DFT results

| Formula | Space group | Case | Functional | Remark | Result | observed |
|---|---|---|---|---|---|---|
| LuBi2O4Cl | P4/mmm | -0.5% biaxial strain in the (001) plane | PET-OMat-S+D3(BJ) (machine-learned potential) | - | volume 16 Å³/atom | unstrained LuBi2O4Cl (P4/mmm): volume = 16.18 Å³/atom (diffraction) |
| ordered In₀.₅Sc₀.₅N | #156 | - | r2SCAN meta-GGA | - | theoretical minimum direct band gap 1.568 eV | - |
| NaCl-type yttrium monobismuthide | - | - | HSE06 hybrid DFT | - | theoretical band-gap energy 0.0 eV | band gap = 0 eV (metallic, no gap) |
| CaTlBi | #216 | - | DFT (PBEsol) | - | mean Fermi speed 6.079 10⁵ m/s | - |
| L12 Ni3Pd | Pm-3m | no spin | DFT (PBE) | doubtful: the average over energy may be far from the value at the Fermi level itself, and can even change the other way | density of states N(E) averaged over approximately EF ± 0.2 eV 2.033 states/eV per atom | - |
| cinnabar (mercury(II) sulfide) | #154 | - | PBE+D3(BJ) | doubtful | unit-cell parameter a 4.132 angstrom | a = 4.15, c = 9.51 Å (cinnabar) |
| CaMn₃Te₄ | #164 | - | DFT (PBE) | not the ground state | ρ_calc 5.843 g/cm³; mean nearest-neighbour (NN) spacing 2.907 angstrom; unit-cell parameter a 4.238 angstrom; lattice constant c 13.07 angstrom; average Ca-site bond length (8 nearest neighbors) 3.266 angstrom | - |
| Na2BiSbO6 | R3 | -1% biaxial strain in the (0001) plane | PBE+D3(BJ) | - | electron effective mass 0.43 mₑ | - |